zincblende CdS, at 2 gigapascals
functional: Stillinger-Weber (force field)
atomic volume: 24.1 Å³ per atom
measured: CdS (F-43m) at ambient pressure: volume = 24.81 Å³/atom (diffraction)